Simulation summary

B3LYP run on WMoSe3Te in P3m1 finished: theoretical largest gap near EF = 1.530 eV, theoretical highest occupied to lowest unoccupied eigenvalue gap = 1.530 eV
HSE06@PBE run on GaP finished: theoretical largest gap near EF = 2.336 eV, theoretical highest occupied to lowest unoccupied eigenvalue gap = 2.336 eV; vs observed: band gap = 2.25 eV (zincblende, 300 K)
DFT-PBEsol run on Y4Sc2In2SN7 in Imm2, far pair (remark: doubtful) finished: theoretical largest gap near EF = 0.251 eV
HSE06+D3(BJ)-ATM run on ZrTiN2O in Cc, neutral N vacancy (site 1 of 2), 30-atom cell finished: theoretical largest gap near EF = 1.349 eV, theoretical highest occupied to lowest unoccupied eigenvalue gap = 0.635 eV, net spin magnetic moment per cell = 1 μ_B, largest atomic spin magnetic moment = 0.470 μ_B
SCAN run on tetragonal PbTiO3 in P4mm, P dopant on an O site (next to 2 Ti), under +2% of biaxial strain in the (001) plane, 16.7% P finished: theoretical largest gap near EF = 0.805 eV, theoretical highest occupied to lowest unoccupied eigenvalue gap = 0.000 eV
vdW-DF2 run on ordered Sn0.5Ge1.5SiN4 in Pm, neutral native N interstitial, 28-atom cell finished: theoretical largest gap near EF = 0.913 eV, theoretical highest occupied to lowest unoccupied eigenvalue gap = 0.913 eV
mBJ run on ZnInAlS4 in R3m finished: theoretical largest gap near EF = 2.502 eV, theoretical highest occupied to lowest unoccupied eigenvalue gap = 2.502 eV
r2SCANh run on Li5SbO5 in C2/m, neutral Li vacancy (site 1 of 3), 44-atom cell finished: theoretical largest gap near EF = 4.266 eV, theoretical highest occupied to lowest unoccupied eigenvalue gap = 0.000 eV
DFT-r2SCAN run on fergusonite YNbO4 in C2/c finished: theoretical largest gap near EF = 4.051 eV, theoretical highest occupied to lowest unoccupied eigenvalue gap = 4.051 eV; vs observed: band gap = 4.55 eV (monoclinic fergusonite, powder, UV-vis diffuse reflectance)
DFT-PBE run on 1T-GeI2, Mg dopant on a Ge site, 1 in 9 finished: theoretical largest gap near EF = 2.023 eV, theoretical highest occupied to lowest unoccupied eigenvalue gap = 2.023 eV; vs observed: undoped GeI2 (P-3m1): band gap = 2.59 eV (optical measurement)
HSE06@PBE run on Zn3SSe2 in P3m1 finished: theoretical largest gap near EF = 2.265 eV, theoretical highest occupied to lowest unoccupied eigenvalue gap = 2.265 eV
HSEsol run on rock-salt NaF, Zn dopant on a Na site, 1 in 16 finished: theoretical largest gap near EF = 5.604 eV, theoretical highest occupied to lowest unoccupied eigenvalue gap = 1.145 eV, net spin magnetic moment per cell = 1 μ_B, largest atomic spin magnetic moment = 0.400 μ_B; vs observed: undoped NaF (Fm-3m): band gap = 11.5 eV